Calculated properties

With GGA-PBE, we obtain for orthorhombic Li2BiSbO4 (Pmma, no. 51) a volume of 13.7 Å3/atom.
Calculations on monoclinic In3Cu5O4 (C2/m, no. 12) (under 15 GPa) with MACE-MPA-0 (machine-learned potential) yield a volume of 13.0 Å3/atom.
Calculations on TiS2 (P-3m1) (+1.2% biaxial strain in the (0001) plane) with DFT-LDA yield a volume of 17.6 Å3/atom. Experiment gives unstrained TiS2 (P-3m1) a volume of 18.96 Å³/atom (diffraction).
Calculations on monoclinic In3AlN4 (Cm, no. 8) ((001)-plane biaxial strain: -1.5%) with r²SCAN yield a volume of 14.0 Å3/atom.
With PET-MAD-S 1.6+D3(BJ) (machine-learned potential), we obtain for hexagonal Ba3BPO3 (P6_3/mmc, no. 194) ((0001)-plane biaxial strain: +2%) a volume of 22.4 Å3/atom. In experiments on unstrained Ba3BPO3 (P63/mmc), the volume is 22.13 Å³/atom (diffraction).
With EAM (force field), we obtain for rhombohedral WTi3 (R-3m, no. 166) a volume of 17.3 Å3/atom.
Calculations on orthorhombic HfSn3O8 (Cmmm, no. 65) with PET-OMAD-S+D3(BJ) (machine-learned potential) yield a volume of 12.1 Å3/atom.
With GGA-PBEsol, we obtain for orthorhombic CoNiB (Fmmm, no. 69) ((100)-plane biaxial strain: -3.6%) a volume of 8.1 Å3/atom.
Calculations on orthorhombic lead(II) hydride (Pnma, no. 62) with GGA-PBEsol yield a volume of 15.7 Å3/atom.
Calculations on cubic NaBiHfTiO6 (F-43m, no. 216) with GGA-PBEsol yield a volume of 12.4 Å3/atom.
Calculations on monoclinic SiGe (Cm, no. 8) (-1.5% [100] uniaxial strain) with Tersoff (force field) yield a volume of 21.1 Å3/atom.
With GGA-PBEsol, we obtain for monoclinic In3GaAl2Sb6 (Cm, no. 8) ((100)-plane biaxial strain: +0.8%) a volume of 32.1 Å3/atom.
Calculations on Cu3Au-type TiZn3 with WC yield a volume of 14.2 Å3/atom. When it is measured, the volume is 15.20 Å³/atom (diffraction).
Calculations on rock-salt strontium monoxide with r2SCAN+D3(BJ) yield a volume of 17.1 Å3/atom. In experiments on it, the volume is 14.99 Å³/atom (diffraction).
With GGA-PBEsol, we obtain for cubic LiNiGa2 (Fm-3m, no. 225) a volume of 12.5 Å3/atom.
Calculations on trigonal VHfTaC3 (P-3m1, no. 164) (+1.6% [0001] uniaxial strain) with PET-OMat-S (machine-learned potential) yield a volume of 11.0 Å3/atom.